Calculated properties

## Rh4Ni5 [I4/mmm, tetragonal]
PBEsol results
net magnetic moment μ: 0.49 Bohr magnetons per atom

## IrCo, (010) film, about 8 Å thick ({0001} on the underlying hexagonal axes)
BEEF-vdW results
net magnetic moment μ: 0.82 Bohr magnetons per atom

## TiPd4Ni3Ge4 [P-42m, tetragonal]
HSE06 results
net magnetic moment μ: 0.23 Bohr magnetons per atom

## CsKNiCl5 [Imm2, orthorhombic]
r²SCAN results
net magnetic moment μ: 0.12 Bohr magnetons per atom

## Ni5PtAl2 [I4/mmm, tetragonal]
PBEsol results
net magnetic moment μ: 0.17 Bohr magnetons per atom

## Mn3Ga4 [R-3m, rhombohedral]
HISS results
net magnetic moment μ: 1.58 Bohr magnetons per atom

## Ti4Fe2Ir4Pd2ZnGa3 [Fmm2, orthorhombic]
BLYP results
net magnetic moment μ: 0.06 Bohr magnetons per atom

## (101)-oriented MnAl surface [P4/mmm, tetragonal], 6.4 Å film
HISS results
net magnetic moment μ: 1.90 Bohr magnetons per atom

## HfCo6Zn5, (010) thin film, about 12 Å thick ({110} on the underlying cubic axes), with In for the outermost Zn
N12 results
remark: doubtful
net magnetic moment μ: 0.00 Bohr magnetons per atom

## (100)-oriented Fe3Pt surface [I4/mmm, tetragonal], 3.7 Å film
HISS results
remark: doubtful: the run may have ended in a false, metastable or unconverged electronic or spin state
net magnetic moment μ: 2.56 Bohr magnetons per atom

## WV2IrO8 [Imm2, orthorhombic]
EV93 results
net magnetic moment μ: 0.21 Bohr magnetons per atom

## Mn2Co8AlIn5 [P2/m, monoclinic]
PBEsol results
net magnetic moment μ: 0.63 Bohr magnetons per atom

## (110)-oriented Pt4NiAg surface [P4/mmm, tetragonal], 7.8 Å film
BEEF-vdW results
net magnetic moment μ: 0.22 Bohr magnetons per atom

## WVO4 [Pmn21]
PBEsol results
net magnetic moment μ: 0.25 Bohr magnetons per atom

## FeAs, (001) film, about 9 Å thick, with Bi for the outermost As
r²SCAN results
net magnetic moment μ: 1.02 Bohr magnetons per atom

## ZnMoF6 [R-3], (11-20) surface, 13.0 Å film
r2SCAN+rVV10 results
net magnetic moment μ: 0.25 Bohr magnetons per atom

## FeF2, (001) thin film, about 10 Å thick, with Br for the outermost F
LDA results
net magnetic moment μ: 1.33 Bohr magnetons per atom

## MnAs2F12 [P-1], sheet, 2 layers
r²SCAN results
net magnetic moment μ: 0.33 Bohr magnetons per atom

## Mn3PtS8 [R-3m, rhombohedral], free-standing 2D crystal, 2 layers
HISS results
net magnetic moment μ: 0.75 Bohr magnetons per atom

## Mn2IrPtSn2 [P-4m2, tetragonal]
PBEsol results
remark: doubtful
net magnetic moment μ: 1.13 Bohr magnetons per atom
expt.: MnPt0.5Ir0.5Sn (alloy, cubic half-Heusler, F-43m): saturation moment per atom = 0.9267 μB (5 K, SQUID-VSM isothermal magnetisation)

## ZrTiCu, (110) film, about 9 Å thick, with Li for the outermost Cu
HISS results
net magnetic moment μ: 0.39 Bohr magnetons per atom

## Nd2O2S [P-3m1]
r²SCAN results
remark: doubtful: the cell isn't fully relaxed
net magnetic moment μ: 1.20 Bohr magnetons per atom

## (10-10)-oriented LiOsF6 surface [R-3, rhombohedral], 4.6 Å film
PBEsol results
net magnetic moment μ: 0.38 Bohr magnetons per atom

## Al, (0001) thin film, about 14 Å thick, with Ti for the outermost Al
PBEsol results
net magnetic moment μ: 0.28 Bohr magnetons per atom

## (100)-oriented GdNiO3 surface [Pnma, orthorhombic], 5.5 Å film
HSE06 results
net magnetic moment μ: 1.60 Bohr magnetons per atom

## (11-20)-oriented SrCoNi2 surface [R-3m, rhombohedral], 8.0 Å film
LDA results
net magnetic moment μ: 0.56 Bohr magnetons per atom

## (111)-oriented Rh3Ni surface [Pm-3m, cubic], 4.3 Å film
r²SCAN results
net magnetic moment μ: 0.91 Bohr magnetons per atom

## NiCl2 [P63mc, hexagonal], free-standing 2D crystal, 1 layer
MS2 results
net magnetic moment μ: 0.67 Bohr magnetons per atom

## (11-20)-oriented SrMnTeO6 surface [P312, trigonal], 7.6 Å film
PBEsol results
net magnetic moment μ: 0.33 Bohr magnetons per atom

## (101)-oriented MnAu4Ag surface [P4/mmm, tetragonal], 6.3 Å film
HSE06 results
remark: not the ground state
net magnetic moment μ: 0.77 Bohr magnetons per atom

## RhPtPd4, (001) thin film, about 13 Å thick (on the ordered crystal's own axes), with Cu for the outermost Pd
HSE06 results
net magnetic moment μ: 0.57 Bohr magnetons per atom

## (001)-oriented UBiTe surface [P4/nmm, tetragonal], 8.9 Å film
HSE06 results
net magnetic moment μ: 0.98 Bohr magnetons per atom